{"compound": "rock-salt EuS", "space_group": "Fm-3m", "method": "PBEsol, at 300 K with vibrations, on the crystal relaxed again in that", "volume per atom [Å3/atom]": 23.8, "experiment": "volume = 26.58 Å³/atom (diffraction)"}
{"compound": "scheelite-type MoBaO4", "space_group": "I41/a", "method": "DFT (r2SCAN)", "clamped-ion dielectric permittivity ε(∞)": 3.37}